* palmierite-type Ba3Nb2O8, P = 3 GPa: DFT-HSE06 unit-cell parameter a 5.978 Å, c lattice constant 21.13 Å, crystallographic density Dx 5.529 g cm⁻³, mean nearest-neighbour distance 2.009 Å, minimum first-shell distance around Nb 1.821 Å, longest Nb–X distance (X = first-shell neighbor) 1.836 Å [experimental value: Ba3Nb2O8 (R-3m) at ambient pressure: a = 6.048, c = 21.289 Å (diffraction)]
* CaMgPH (R-3m, rhombohedral), ε_biax = +2% in the (0001) plane: DFT-PBEsol hole effective mass (harmonic mean over directions) 0.375 m_0, energy relative to the unstrained structure 5.473 meV atom⁻¹, average in-plane stress (tensile positive) 2.423 GPa
* intermetallic Co2Cu3NiAl6 (Pm, monoclinic), +4.5% axial strain in the [001] direction: PET-OMat-S (machine-learned potential) energy relative to the unstrained structure 13.05 meV atom⁻¹, σ (uniaxial, tension positive) 6.828 GPa
* RbLiCrO4 (P63): DFT-HSE06 mean atomic volume 16.7 Å3/atom [experimental value: volume = 16.89 Å³/atom (diffraction)]
* Co2Pd (P-3m1): DFT (LDA) DOS within ~0.2 eV of EF 0.863 states/eV per atom, ⟨vF⟩ 3.764 10⁵ m/s, spin polarization ratio near the Fermi energy -58.47 %, highest spin magnetic moment among all atomic sites 1.736 μB
* Pb3ZnTe4 (lead zinc telluride) (P-43m, cubic): vdW-DF-C09 mean atomic volume 42.3 Å3/atom
* VMo5Ge2 (vanadium molybdenum germanide) (P-4m2, tetragonal): r2SCAN+rVV10 DOS within ~0.2 eV of EF 0.483 states/eV per atom
* intermetallic CaGa2Bi2 (P6_3/mmc, hexagonal): MACE-MPA-0 (machine-learned potential) second-order elastic constant C44 17.67 GPa, Poisson's ratio (Hill) 0.299, polycrystalline longitudinal sound velocity 3.020 km s⁻¹, polycrystalline transverse sound velocity 1.616 km s⁻¹, elastic Debye temperature θD 171.7 K